monoclinic NaBiW2O8 in C2/m
functional: DFT (PBEsol)
electron effective mass: 1.29 electron masses

K3MnCl5 in I4/mcm, spins alternating (101) planes
functional: DFT (r2SCAN)
magnetic moment: 0.0 μB per atom

orthorhombic C7Cl9N in Fdd2
functional: r2SCAN+D3(BJ)
remark: doubtful
electron effective mass: 4.46 electron masses

Ga2Te5 in I4/m, +3% uniaxial strain along [100]
functional: hybrid DFT (HSE06)
calculated band gap: 1.7 eV
experimental value: Ga2Te5 (I4/m): smallest direct gap = 1.36 eV (film, optical absorption corrected for scattering)

rhombohedral Ga4Al3N7 in R3m
functional: SOGGA11
calculated smallest direct gap: 2.803 eV

tetragonal MnLa2C2 in I4/mmm
functional: DFT (PBEsol)
density of states within about 0.2 eV of the Fermi level: 0.718 states/eV per atom
spin polarisation near the Fermi level: -22.69 %
largest spin moment on one atom: 1.778 μB

tetragonal LaPt2Ni in P4/mmm
functional: PET-OMat-S (machine-learned potential)
shear modulus (Hill average): 49.05 GPa
Young's modulus (Hill average): 131.0 GPa
elastic constant C11: 182.7 GPa
elastic constant C12: 94.79 GPa
elastic constant C13: 108.2 GPa
elastic constant C33: 208.4 GPa

Fe2Pt3Pd7 in C2/m, on the lattice of Fe2Pt3Ni7
functional: DFT (PBEsol)
longitudinal speed of sound in a polycrystal: 6.624 km/s
transverse speed of sound in a polycrystal: 3.060 km/s
elastic Debye temperature: 450.3 K

UAs in P63/mmc, started as wurtzite
functional: DFT (r2SCAN)
magnetic moment: 1.5 μB per atom

trigonal In4Al2N3As3 in P3m1, keeping the In4Ga2N3As3 lattice
functional: DFT (r2SCAN)
density of states within about 0.4 eV of the Fermi level: 0.107 states/eV per atom

monoclinic ordered HfS1.5Te0.5 in C2/m, -2% axial strain in the [010] direction
functional: MS0
density of states within about 0.4 eV of the Fermi level: 0.152 states/eV per atom

rhombohedral Zr5B4 in R-3m
functional: rev-vdW-DF2
remark: doubtful: it includes the strain energy of another functional's geometry
formation energy: -0.4 eV per atom

rhombohedral CIN in R3m
functional: DFT (LDA)
hole mass (harmonic mean over directions): 1.715 m_e

CuAl2O4 in Fd-3m, +0.5% uniaxial strain along [001]
functional: PBEsol+DMFT
largest lasting moment of a d shell in the paramagnet: 0.946 μB
largest instantaneous moment of a d shell: 0.975 μB

MgPd5Sn in P4/mmm
functional: PET-OMat-S (machine-learned potential)
bulk modulus: 119 GPa

tetragonal ordered Sr0.5Ca0.5F2 in P4/mmm
functional: hybrid DFT (HSE06)
calculated band gap: 9.0 eV

SrIrAlO6 in P-31c
functional: DFT (r2SCAN)
density: 5.599 g/cm³
mean distance to the nearest neighbour: 1.961 Å
lattice constant a: 5.046 Å
lattice constant c: 10.84 Å
mean distance from the Sr site to its 6 nearest neighbours: 2.525 Å

tetragonal ordered CaCd0.5Zn0.5Se2 in I-42m
functional: DFT (r2SCAN)
hole mass (harmonic mean over directions): 1.667 m_e

rutile VO2 in P42/mnm, spins up-up-down-down
functional: LDA (VWN)
largest spin moment on one atom: 0.239 μB
energy relative to the parallel start: 21.11 meV per V atom

TaZnAl2 in I-4m2
functional: DFT (r2SCAN)
formation energy: -0.2 eV per atom

monoclinic La2CdSi2 in C2/m
functional: DFT (r2SCAN)
formation energy: -0.6 eV per atom

orthorhombic Hf4Zr2FeAs2 in Amm2, -2% axial strain in the [010] direction
functional: SOGGA
volume: 18 Å³ per atom

cubic MnNi15 in Pm-3m, keeping the MnFe15 lattice
functional: DFT (PBEsol)
magnetic moment: 0.6 μB per atom

monoclinic Sc3CuPd in P2/m
functional: DFT (r2SCAN)
mean distance from the Pd site to its 11 nearest neighbours: 2.897 Å